1. C13H6F3I2N [P212121], at 4 GPa: HSE06+D3 theoretical Eg (direct) 2.705 eV, direction-averaged hole mass mh (harmonic mean) 1.231 mₑ
2. Mg2Hg3Te5 [I-4m2], -0.8% biaxial strain in the (001) plane: HSE06 theoretical Eg (direct) 1.054 eV, strain energy Es 0.651 meV atom⁻¹, average in-plane stress (tensile positive) -0.344 GPa
3. C26H12S8 [P-1], at p = 1 GPa: HSE06+D3(BJ) theoretical Eg (direct) 1.917 eV
4. PtZr3S6Se2 [P3m1]: B3PW91 theoretical Eg (direct) 2.166 eV
5. Ag2BiGaS4 [I-42m]: HSE06 theoretical Eg (direct) 1.902 eV
6. C26H8I2F14N2O4 [P-1]: HISS+SOC theoretical Eg (direct) 2.585 eV
7. C6H2B2Cl2O4 [P-1]: HSE06+D3 theoretical Eg (direct) 4.685 eV
8. BaNiF6 [R-3m], +1.5% biaxial strain in the (0001) plane: LDA theoretical Eg (direct) 1.224 eV
9. AuLaO2 [Pnnm]: HSE06 theoretical Eg (direct) 3.381 eV
10. delafossite CuAlO2 [R-3m], -2% uniaxial strain along [0001]: HSE06 theoretical Eg (direct) 4.029 eV, direction-averaged hole mass mh (harmonic mean) 2.816 mₑ, strain energy Es 7.474 meV atom⁻¹, σ (uniaxial, tension positive) -11.47 GPa; vs expt.: unstrained CuAlO2 (delafossite 3R, R-3m): hole mass = 0.6 m_e (single crystal, in the basal plane, 300 K, ARPES)
11. Pb3Sb2O8 [C2/m]: HSEsol theoretical Eg (direct) 3.259 eV
12. ordered GaTe0.25Se0.75 [P63mc]: HSE06@PBE theoretical Eg (direct) 1.090 eV